r2SCAN predicts that PaAu$_{2}$Ge$_{2}$ (No. 12) has a theoretical density of 12.66 g/cm3, a formation energy with respect to competing phases of 74 meV atom⁻¹, a cohesive energy (E$_{coh}$) of 4.48 eV atom⁻¹ and a total DOS at the Fermi energy of 0.34 per eV per atom.
r2SCAN+U gives RhO(OH) (Pmn21) a theoretical density of 6.85 g/cm3 and a formation energy with respect to competing phases of -69 meV atom⁻¹.
r2SCAN gives Cu$_{3}$ScS$_{3}$ (No. 148) a theoretical density of 4.85 g/cm3, a formation energy with respect to competing phases of 9 meV atom⁻¹ and a cohesive energy (E$_{coh}$) of 4.44 eV atom⁻¹.
r2SCAN+rVV10 predicts that PbScO$_{2}$F (No. 63) has a net magnetic moment μ of 0.0 μB/atom.
r2SCAN predicts that thallium molybdenum purple bronze (TlMo$_{6}$O$_{17}$) has a net magnetic moment μ of 0.0 μB/atom.
r2SCAN predicts that HfMn$_{3}$RuRh$_{3}$ (No. 166) has a largest atomic magnetic moment of 3.82 μB, a magnetization of 1.25 T, an absolute value of the spin polarization at E$_{F}$ of 71 % and an energy of the lowest non-ferromagnetic order relative to the ferromagnetic state of 35.4 meV per magnetic atom.
r2SCAN predicts that LiCo(PO$_{4}$)F (No. 2) has a theoretical density of 3.87 g/cm3, a formation energy with respect to competing phases of 2 meV atom⁻¹ and a cohesive energy (E$_{coh}$) of 4.94 eV atom⁻¹.
HSE06 predicts that P2S2I4 (C2/m) has a calculated smallest direct band-gap energy E$_{g}$,dir of 2.22 eV.
PBE predicts that NaCeTi$_{2}$O$_{6}$ (No. 26) has a shear modulus G of 79.9 GPa and a Young's modulus (Y) of 204 GPa.
r2SCAN predicts that β-yttrium disilicate (No. 12) has an atomic volume of 13 Å^3/atom. In the lab, it shows a volume of 12.91 Å³/atom (100 K, diffraction).
r2SCAN predicts that KBiCl$_{2}$F$_{6}$ (No. 194) has an atomic volume of 20 Å^3/atom.
HSE06 gives Re3Te2S2Cl (P-1) a calculated energy band gap of 1.4 eV.